Calculated properties

Compound & Space group & measured & Method & Result \\
\hline
Ba6P2NS & P21/c & - & r2SCAN+rVV10 & mean Bader atomic volume of barium 31.5 Å³; mean Bader atomic volume of phosphorus 44.0 Å³; mean Bader atomic volume of nitrogen 20.5 Å³; mean Bader atomic volume of sulfur 34.1 Å³ \\
CePtH5 & Imm2 & - & r2SCAN & energy above the ground-state hull 0.0 meV atom⁻¹; E_coh per atom 3.57 eV/atom; calculated density 7.85 g/cm3; energy of formation including the spin-orbit interaction -0.521 eV/atom \\
Zr2Ag3 & P4/nmm & - & r2SCAN & N(EF) 0.31 per eV per atom \\
TlNpBr5 & C2/c & - & r2SCAN+U & unsigned on-site spin magnetic moment (Np, w/ SOC) 2.82 Bohr magnetons; total spin magnetic moment with spin-orbit coupling 2.87 μB per formula unit \\
hurlbutite (CaBe2(PO4)2) & - & volume 10.96 Å³/atom (diffraction) & r2SCAN & atomic volume 10.9 Å^3/atom \\
AgAu2F8 & C2 & - & HSE06 & calculated band-gap energy 1.35 eV \\
Zr3CBi & Cmcm & - & r2SCAN & reflectivity (450 nm) 40 %; reflectivity (550 nm) 43 %; reflectivity (633 nm) 48 %; reflectivity (650 nm) 48 % \\
manganese(II) metaphosphate (MnP2O6) & C2/c & - & r2SCAN+U & C46 -8.2 GPa \\